First-principles data

K2ClI [R-3m], (11-20) surface, 9.1 Å film / WC / ionization potential (IP) 5.07 eV
Ge5C [P-62m], neutral C-on-Ge antisite (next to 1 C), supercell size: 36 atoms, chemical potential limit: C-rich / GGA-PBE / formation energy 2.84 eV
AuCuSn8 [C222], (010) surface, 17.4 Å film / GGA-PBEsol (remark: doubtful) / density of states within about 0.2 eV of the Fermi energy 0.496 states/eV per atom
beta-Ge3N4(0001) surface [P6_3/m], 6.2 Å thick film / PET-OMat-S (machine-learned potential) / specific surface energy 1.88 J m-2
Al2In2Sb3N [Cmm2] / MACE-MPA-0 (machine-learned potential) (remark: doubtful: it relaxed to a cell whose proportions differ from the given one's by over 8%) / volume per atom 26.4 Å^3/atom
vacancy-ordered double perovskite Rb2PdCl6(111) surface [Fm-3m], 22.8 Å thick film / HSEsol / electron affinity χ 5.31 eV
L21 TiRu2Al / optB88-vdW / density of states within about 0.2 eV of the Fermi energy 0.867 states/eV per atom / ⟨vF⟩ 3.443 10⁵ m/s
IrNiGe2 [Pmn21] / GGA-PBEsol / lattice constant a 3.585 Å / lattice constant b 5.332 Å / lattice parameter c 6.042 Å / volumetric mass density 11.39 g/cm³ / mean NN distance 2.404 Å / shortest interatomic distance 2.401 Å
WN(10-10) surface [P6_3mc], 5.0 Å thick film / MACE-MPA-0 (machine-learned potential) / specific surface energy 1.64 J m-2
TiPBr [P3m1], 2D sheet, 5-layer-thick film / r²SCAN+D3(BJ) / cleaving energy 0.47 J m-2
cubic BaF2 [Fm-3m] / PET-MAD-S 1.6 (machine-learned potential) / volume per atom 19.8 Å^3/atom; vs observed: volume = 19.86 Å³/atom (diffraction)
SnS2 [Fd-3m], neutral S monovacancy, supercell size: 24 atoms / GGA-PBEsol / theoretical maximum gap around the Fermi energy 0.383 eV / theoretical highest occupied to lowest unoccupied eigenvalue gap 0.383 eV; vs observed: undoped SnS2 (hexagonal, P-3m1): band gap = 2.3 eV
CsRbSBr3I3 [R3m] / r²SCAN (remark: doubtful) / electron effective mass 0.30 mₑ
In2AlP2As(010) surface [Cm], 6.2 Å thick film / PBE+D3 / theoretical bandgap energy 0.67 eV
ordered Hf1.5Ti1.5N2O3 [Amm2], P-for-O substitution (next to 1 Hf and 2 Ti), 1/18 substitution / LDA / substitution energy 6.58 eV
WRuAl [P-62m] / GGA-PBE / density of states within about 0.4 eV of the Fermi energy 0.728 states/eV per atom